## vacancy-ordered double perovskite Rb$_2$TeBr$_6$
BEEF-vdW results
unit cell dimension a: 11.198 Å
experiment: a = 10.713 Å (X-ray diffraction)

## EuF3 [Pnma]
rev-vdW-DF2 results
formation energy from the elements: -3.8 eV atom⁻¹
experiment: formation enthalpy -1620 kJ/mol (orthorhombic)

## blue bronze K$_3$Mo$_{10}$O$_{30}$
r2SCANh results
magnetization M: 0.0 Bohr magnetons per atom

## AlN [F-43m, no. 216]
r2SCAN results
cell volume per atom: 10 A^3/atom
experiment: AlN (P63mc): volume 10.43 Å³/atom (diffraction)

## alpha-KHF$_2$
optB86b-vdW results
cell volume per atom: 13 A^3/atom
experiment: volume 13.68 Å³/atom (diffraction)

## Pd
B3LYP results
magnetization M: 0.5 Bohr magnetons per atom

## Y-123 (Ba$_2$YCu$_3$O$_7$)
vdW-DF2 results
polycrystalline shear modulus G: 48.0 GPa
E (polycrystalline average): 123 GPa
ν$_{iso}$: 0.287
C$_{11}$: 188 GPa
C$_{12}$: 105 GPa
C$_{13}$: 50.9 GPa
experiment: shear modulus 38.9 GPa (207 K, bulk YBCO with microcracks), Young's modulus 189 GPa (orthorhombic, 300 K, TSMG-textured, AFM force spectroscopy), Poisson's ratio 0.26

## Tl6SeI4 [P4/mnc]
r2SCAN results
unit cell dimension a: 9.340 Å
unit-cell parameter c: 9.844 Å
experiment: a = 9.18, c = 9.68 Å

## CsYHgSe$_3$ [Cmcm, no. 63]
LAK results
formation energy from the elements: -1.3 eV atom⁻¹

## NiB [Cmcm, no. 63]
optB86b-vdW results
cell volume per atom: 8 A^3/atom
experiment: volume 8.02 Å³/atom (diffraction)

## tetragonal scheelite BiVO4 [I41/a]
HSEsol results
clamped-ion dielectric permittivity ε(∞): 6.02

## rocksalt ZrC
rVV10 results
polycrystalline shear modulus G: 157 GPa
E (polycrystalline average): 380 GPa
ν$_{iso}$: 0.207
C$_{11}$: 445 GPa
C$_{12}$: 102 GPa
C$_{13}$: 102 GPa
experiment: shear modulus 166 GPa (polycrystal, 298 K), Young's modulus 407 GPa (cubic, 293 K, polycrystal average from single-crystal data), Poisson's ratio 0.2, C11 472 GPa (cubic, single crystal, 298 K), C12 100 GPa (rock salt (B1))

## PrScO$_3$ [Pnma, no. 62]
r2SCAN+D3 results
cell volume per atom: 13 A^3/atom
experiment: volume 13.01 Å³/atom (298 K, diffraction)

## cotunnite-type SnCl2 [Pnma]
PBE+D3 results
calculated band gap: 3.1 eV
experiment: band gap 3.9 eV

## tetragonal CsAuCl3 perovskite [I4/mmm]
revPBE results
unit cell dimension a: 8.022 Å
unit-cell parameter c: 11.868 Å
experiment: a = 7.49, c = 10.87 Å (tetragonal perovskite superlattice)

## chalcopyrite CuGaS$_2$ [I-42d, no. 122]
revPBE+D3 results
remark: without LO-TO splitting
maximum zone-center phonon frequency (no LO-TO splitting): 371 1/cm
experiment: highest zone-centre phonon 372 cm⁻¹ (chalcopyrite, Raman spectroscopy)